{"compound": "Y6Zn3Al2Ga", "space_group": "Immm, No. 71", "method": "hybrid DFT (HSE06)", "computed E_gap [eV]": 0.0}
{"compound": "BaAuCu", "space_group": "P-6m2, No. 187", "method": "r2SCAN+D3(BJ)-ATM", "bulk resistivity × MFP, basal plane [10⁻¹⁶ Ω m²]": 19.25, "ρλ figure of merit for c-axis transport [10⁻¹⁶ Ω m²]": 33.13}
{"compound": "Hg6S5Te", "space_group": "P3m1, No. 156", "method": "DFT (PBEsol)", "remark": "without LO-TO splitting", "highest optical phonon frequency at Γ [cm-1]": 278}
{"compound": "HgPtCl6", "space_group": "C2/m, No. 12", "system": "ε_[001] = +3%, uniaxial", "method": "rVV10", "remark": "without LO-TO splitting", "highest optical phonon frequency at Γ [cm-1]": 307}
{"compound": "Sn2Pb3Se2Te3", "space_group": "R3m", "method": "DFT (PBEsol)", "mean atomic volume [Å³ per atom]": 30}
{"compound": "AlTlBi2", "space_group": "I-42d, No. 122", "method": "hybrid DFT (HSE06)", "remark": "without LO-TO splitting", "highest optical phonon frequency at Γ [cm-1]": 280}
{"compound": "Zr3BC3", "space_group": "P4/mmm, No. 123", "method": "HISS", "bulk modulus K [GPa]": 223}
{"compound": "B3PAsSb", "space_group": "P3m1, No. 156", "method": "DFT (r2SCAN)", "computed E_gap [eV]": 0.7}
{"compound": "BaSrScAsO6", "space_group": "F-43m, No. 216", "method": "DFT (PBEsol)", "remark": "doubtful", "orientationally averaged effective hole mass (harmonic average) [m₀]": 1.184}
{"compound": "LiZn2GaAl", "space_group": "F222, No. 22", "method": "hybrid DFT (HSE06)", "computed E_gap [eV]": 0.0}
{"compound": "Ag2Ga2S3Te", "space_group": "C2, No. 5", "method": "EV93", "computed E_gap [eV]": 1.4}
{"compound": "Ta5NbRh2", "space_group": "P-4m2, No. 115", "method": "DFT (PBEsol)", "formation energy from the elements [eV/atom]": -0.3}
{"compound": "Hg4MgSe2Te3", "space_group": "Imm2, No. 44", "method": "DFT (PBEsol)", "remark": "without LO-TO splitting", "highest optical phonon frequency at Γ [cm-1]": 266}
{"compound": "RhNi2Sn", "space_group": "P4/mmm", "method": "optB88-vdW", "mean atomic volume [Å³ per atom]": 14}
{"compound": "Y2GaSi2", "space_group": "C2/m, No. 12", "method": "r2SCAN+D3(BJ)", "computed E_gap [eV]": 0.0}
{"compound": "VWRhPt", "space_group": "Pmmm, No. 47", "method": "hybrid DFT (HSE06)", "formation energy from the elements [eV/atom]": -0.4}
{"compound": "Mo3Si4C7", "space_group": "R3m, No. 160", "method": "hybrid DFT (HSE06)", "mean density of states in a window of roughly ±0.4 eV centred on EF [states/eV per atom]": 0.251}
{"compound": "In3GaAl2Sb6", "space_group": "Pmm2, No. 25", "method": "evGW@r2SCAN", "computed direct band gap [eV]": 1.009}
{"compound": "CaCrMnP2", "space_group": "I-4m2, No. 119", "method": "r2SCAN+SOC", "mean density of states in a window of roughly ±0.2 eV centred on EF [states/eV per atom]": 0.461, "largest local magnetic moment (spin contribution) [μB]": 2.176, "maximum on-site orbital magnetic moment (absolute value) [μB]": 0.019}
{"compound": "WMoPt4", "space_group": "P4/mmm, No. 123", "system": "ε_[001] = +1.6%, uniaxial", "method": "hybrid DFT (HSE06)", "remark": "doubtful", "E(ε) − E(0) [meV per atom]": 2.909}
{"compound": "Fe2AlB2", "space_group": "Cmmm", "experiment": "volume = 9.28 Å³/atom (diffraction)", "method": "SevenNet-l3i5 (machine-learned potential)", "mean atomic volume [Å³ per atom]": 9}
{"compound": "VGe", "space_group": "P2_13, No. 198", "method": "r2SCAN-L", "mean atomic volume [Å³ per atom]": 14}
{"compound": "Si2CN4", "space_group": "Aea2", "system": "+0.75% shear strain between [001] and [100]", "method": "DFT (PBEsol)", "computed direct band gap [eV]": 4.327}
{"compound": "MgZn3STe3", "space_group": "Pmm2, No. 25", "method": "SevenNet-0 (machine-learned potential)", "mean atomic volume [Å³ per atom]": 28}